Compound & Symmetry & System & Functional & Remark & Result & measured \\
\hline
BaSrAl₄Se₄Te₄ & C222 & - & PET-MAD-S 1.6 (machine-learned potential) & - & E_f -1.27 eV/atom & - \\
SrZn₇O₈ & P3m1 & on the lattice of CaZn7O8 & vdW-DF-cx & - & electron effective mass m* 0.19 mₑ & - \\
Ti₄Si₃Ge & P2/m & - & WC & - & density of states within about 0.2 eV of the Fermi energy 0.537 states/eV per atom & - \\
Ag₄InGa & Cmcm & -1.5% biaxial strain in the (100) plane & hybrid DFT (HSE06) & - & density of states within about 0.4 eV of the Fermi energy 0.191 states/eV per atom; elastic strain energy 4.415 meV per atom; average in-plane stress (tensile positive) -2.572 GPa & - \\
WNi₃ & P6₃/mmc & - & DFT (PBEsol) & - & E_f -0.06 eV/atom & - \\
C₂H₆S₂ & P2₁2₁2₁ & +4.5% shear strain between [100] and [010] & PBEsol+D3 & - & harmonic mean of the directional hole effective masses 3.876 mₑ & - \\
Bi₂Sb₄O₈BrCl & I4/mmm & on the lattice of In2Sb4O8BrCl & SevenNet-l3i5 (machine-learned potential) & - & C44 23.93 GPa; isotropic Poisson ratio (VRH) 0.320; longitudinal sound velocity vl (polycrystalline) 4.175 km/s; polycrystalline transverse sound velocity 2.146 km/s; elastic-constant Debye temperature TD 283.3 K & - \\
Ag₂SnSbSe₄ & P2/m & -3.6% biaxial strain in the (001) plane & PET-MAD-S 1.6 (machine-learned potential) & - & atomic volume 22.8 Å³/atom & - \\
FeCo3Ge & Cmcm & at 2 GPa & hybrid DFT (HSE06) & - & density of states within about 0.2 eV of the Fermi energy 0.145 states/eV per atom; spin polarization near the Fermi level 52.07 %; maximum local spin moment 3.250 μ_B & - \\
TiFe₂Al & P4/mmm & -0.75% biaxial strain in the (100) plane & vdW-DF2 & - & total magnetic moment per atom 0.07 μ_B/atom & unstrained TiFe2Al (phase not stated): saturation moment per atom = 0.0275 μB (4.2 K) \\
Rh₃Ga & Fm3̄m & - & WC & doubtful & atomic volume 14.0 Å³/atom & - \\
Mn₂N & P3̄1m & spins parallel & mBEEF & - & total magnetic moment per atom 1.56 μ_B/atom & - \\
Ca₂V₃O₈ & C2/m & -0.75% biaxial strain in the (001) plane & hybrid DFT (HSE06) & - & theoretical Eg 2.44 eV & - \\
ZrSe₂ & R3̄m & on the lattice of SnSe2 & HSE06+D3(BJ) & - & theoretical minimum vertical band gap 1.908 eV & unstrained ZrSe2 (P-3m1): smallest direct gap = 1.61 eV \\
Ti₂MnIr₂PdIn₂ & P4̄m2 & - & PET-OMat-S (machine-learned potential) & - & C44 87.46 GPa; isotropic Poisson ratio (VRH) 0.353; longitudinal sound velocity vl (polycrystalline) 4.617 km/s; polycrystalline transverse sound velocity 2.203 km/s; elastic-constant Debye temperature TD 293.9 K & - \\
CsRb3S2 & P-4m2 & - & DFT (PBEsol) & - & elastic-constant Debye temperature TD 147.8 K & - \\
C₄Si & R3m & +2.4% uniaxial strain along [0001] & GFN1-xTB (tight binding) & - & electron effective mass m* 0.83 mₑ & - \\
Co₃CuAl₃ & R3m & +3% uniaxial strain along [0001], other dimensions held & GAM & - & total magnetic moment per atom 0.61 μ_B/atom & - \\
RuCu2Al3 & P-3m1 & - & SevenNet-l3i5 (machine-learned potential) & - & C44 32.33 GPa; isotropic Poisson ratio (VRH) 0.385; longitudinal sound velocity vl (polycrystalline) 5.548 km/s; polycrystalline transverse sound velocity 2.399 km/s; elastic-constant Debye temperature TD 340.6 K & - \\
GeSb₂Te₄ & - & ultrathin sheet, +2% uniaxial strain along a shortest lattice vector & HSE06@PBE & - & theoretical Eg 0.58 eV & - \\
delafossite AgScO₂ & R3̄m & - & PBEsol+U & - & atomic volume 13.5 Å³/atom & - \\
Mg₅ZnSe₃Te₃ & P3m1 & -0.75% biaxial strain in the (11-20) plane & DFT (PBEsol) & - & atomic volume 28.6 Å³/atom & - \\
Zr₃Ga₃Al₂ & Pmmm & +1.5% biaxial strain in the (100) plane & DFT (PBEsol) & - & atomic volume 18.0 Å³/atom & - \\
Hf₃Ru₂Ni & P4/mmm & - & AM05 & - & density of states within about 0.4 eV of the Fermi energy 0.642 states/eV per atom & - \\
Cd4ZnS5 & R3m & +1.6% biaxial strain in the (0001) plane & DFT (PBEsol) & - & atomic volume 24.1 Å³/atom & - \\
Rb₂KCu₃Bi₂ & R3̄m & - & MACE-MPA-0 (machine-learned potential) & - & lowest Γ-point phonon frequency excluding acoustic modes (imaginary reported as negative) -68.88 cm^-1 & - \\
Y₅PAs₄ & Immm & - & vdW-DF-cx & - & density of states within about 0.2 eV of the Fermi energy 0.109 states/eV per atom & - \\
InGaWO₆ & P3̄1c & - & hybrid DFT (HSE06) & - & theoretical Eg 4.03 eV & - \\
CsMnCl₃ & Pm3̄m & +3% biaxial strain in the (001) plane, other dimensions held & DFT (PBEsol) & - & average nearest-neighbor distance ⟨dNN⟩ 2.752 Å; shortest Cl nearest-neighbour distance 2.504 Å; longest center-to-vertex distance in the Cl coordination polyhedron 2.579 Å & - \\
SnGe₅Se₁₂ & C2 & +2% uniaxial strain along [100], other dimensions held & DFT (PBEsol) & - & elastic strain energy 1.095 meV per atom; uniaxial stress σ (positive in tension) 0.681 GPa & - \\
CdY₂Cu₂ & P4/mbm & - & DFT (PBEsol) & - & density of states within about 0.2 eV of the Fermi energy 0.868 states/eV per atom & - \\
Mo5Ni2 & C2/m & - & DFT (PBEsol) & - & atomic volume 14.1 Å³/atom & - \\